DFT results

crystal & space group & system & expt. & theory & remark & result \\
\hline
Y₄HfZr₂O₁₂ & P1̄ & - & - & r2SCAN-L & doubtful: it includes the strain energy of another functional's geometry & energy of formation -3.78 eV per atom \\
gamma-Sr₂GeSe₄ & - & Bi_Se center (3-fold site), 1 in 16 & - & PET-OMat-S (machine-learned potential) & - & substitution energy 2.34 eV \\
UAsS & I4/mmm & V_As[0] center, 30-atom cell & - & DFT (r2SCAN) & doubtful & net spin moment of the cell 26.05 μB \\
MgSn₂ZnO₄ & Pm & N_O center (site 1 of 4), 1 in 16 & - & r2SCAN+D3(BJ) & - & net spin moment of the cell 1 μB; largest spin moment on one atom 0.283 μB \\
BaPdGa & P2₁3 & (110)-oriented surface, 9.6 Å film & - & DFT (r2SCAN) & - & mean distance to the nearest neighbour 2.666 Å; distance between the film's outermost nuclei 8.925 Å; shortest distance between two atoms 2.407 Å \\
BaPdZn₂ & Cmcm & (001)-oriented surface, 7.6 Å film & - & hybrid DFT (HSE06) & - & density of states within about 0.2 eV of the Fermi level 0.355 states/eV per atom \\
ZrPd₄Zn₅ & P4/mmm & V_Zr[0] center, 40-atom cell, from the pure elements & - & DFT (PBEsol) & doubtful & defect formation energy 2.33 eV \\
tristrontium silicate & P4/ncc & Sb_Si center, 1 in 4 & - & LC-ωPBE & doubtful & theoretical widest gap near the Fermi level 7.170 eV \\
Ag₂HgSnS₃Te & Cm & - & - & SG4 & - & volume 25.6 Å³ per atom \\
TbAu₂Si₂ & I4/mmm & - & a = 4.23, c = 10.16 Å (ThCr2Si2 type, X-ray powder diffraction) & DFT (PBEsol) & - & lattice constant a 4.239 Å; lattice constant c 10.07 Å; density 11.18 g/cm³; mean distance to the nearest neighbour 2.566 Å; shortest distance between two atoms 2.284 Å \\
ZnBi₂O₄ & C2/m & (010)-oriented surface, 3.4 Å film & - & BEEF-vdW & - & ionization potential 5.89 eV \\
titanium disulfide & P6₃mc & 2D sheet, 5 layers & - & HSE06+D3 & - & theoretical smallest direct gap 0.918 eV \\
AlB2-type yttrium disilicide & - & Ir_Si center, 1 in 24 & - & DFT (r2SCAN) & - & lattice constant a 4.062 Å; lattice constant c 4.002 Å; mean distance from the doped site to its 3 nearest neighbours 2.295 Å; change in volume per atom -0.128 % \\
Nb2IrPd & P4/mmm & (110) surface, 7.9 Å film & - & rev-vdW-DF2 & doubtful: it includes the strain energy of another functional's geometry & surface energy 2.59 J/m² \\
BaAlBO₃F₂ & P6₃/m & Al_Ba[0] center, 48-atom cell & undoped BaAlBO3F2 (P-62c): optical gap = 7.52 eV (UV absorption edge) & DFT (r2SCAN) & - & theoretical widest gap near the Fermi level 2.785 eV; theoretical gap between filled and empty levels 2.239 eV \\
Pt3Ag2 & R-3m & - & - & rev-vdW-DF2 & - & density of states within about 0.2 eV of the Fermi level 0.852 states/eV per atom \\
Cd4Se3S & Amm2 & - & - & DFT (PBEsol) & - & density 5.181 g/cm³; mean distance to the nearest neighbour 2.577 Å; lattice constant a 4.284 Å; lattice constant b 10.45 Å; lattice constant c 10.29 Å; mean distance from Se to its 4 nearest neighbours 2.636 Å \\
TaMoN & Cm & (010)-oriented surface, 4.4 Å film & - & DFT (r2SCAN) & - & work function 3.67 eV \\
beta-bismuth tantalate & - & Cd_Bi center (site 1 of 2), 1 in 4 & - & hybrid DFT (HSE06) & - & lattice constant a 5.465 Å; lattice constant b 7.787 Å; lattice constant c 7.654 Å; mean distance from the doped site to its 7 nearest neighbours 2.461 Å; change in volume per atom -2.634 % \\
La₂TiRh₄Si₃ & C222 & As_Si center (4-fold site), 1 in 9 & - & hybrid DFT (HSE06) & - & substitution energy -0.33 eV \\
Sr₃Mg₄Au₄ & Immm & V_Sr[0] center (14-fold site), 33-atom cell, from the pure elements & - & PET-OMat-S (machine-learned potential) & - & defect formation energy 2.44 eV \\
SrGeSe3 & C2/m & (001) surface, 4.7 Å film & - & DFT (r2SCAN) & - & theoretical band gap 2.23 eV \\
CrMn₂Si & Fm3̄m & - & - & SevenNet-l3i5 (machine-learned potential) & - & energy of formation -0.38 eV per atom \\
zinc-blende beryllium oxide & - & - & BeO (P63mc): volume = 6.90 Å³/atom (diffraction) & SevenNet-0 (machine-learned potential) & - & volume 7.0 Å³ per atom \\
tantalum disulfide & R3̄m & Sc_Ta center, 8.33% Sc & - & HSEsol & doubtful: the cells may differ in a second way, such as a distortion that only some of them made, so their differences needn't come from the stated change & density of states within about 0.4 eV of the Fermi level 0.224 states/eV per atom \\
KNaPH & P3m1 & - & - & HISS & - & theoretical smallest direct gap 2.495 eV; hole mass (harmonic mean over directions) 0.986 m_e \\
In₃Al₃As₅Sb & P3m1 & V_As[0] center (site 3 of 5), 36-atom cell & - & vdW-DF-C09 & doubtful: the moment doesn't fit the electron count, so bands are partly filled on this k-mesh & net spin moment of the cell 0.857 μB; largest spin moment on one atom 0.151 μB \\
CuAg₃Sb₄ & Cm & - & - & DFT (r2SCAN) & doubtful: it includes the strain energy of another functional's geometry & energy of formation 0.20 eV per atom \\
V₇Ge & I4/mmm & Ge_V[0] center (site 2 of 3), 32-atom cell, Ge-rich & - & PET-OMAD-S (machine-learned potential) & - & defect formation energy -1.31 eV \\
RbFe₂Te₃ & C222₁ & Co_Fe center, 1 in 8 & - & hybrid DFT (HSE06) & doubtful: it includes the strain energy of another functional's geometry & substitution energy -0.49 eV \\
Pt₃Ni₄ & Immm & - & - & MEAM (force field) & - & volume 12.7 Å³ per atom \\
Zr₄TaS₁₀ & C2/m & - & - & HSE06+D3(BJ) & - & density of states within about 0.4 eV of the Fermi level 0.211 states/eV per atom \\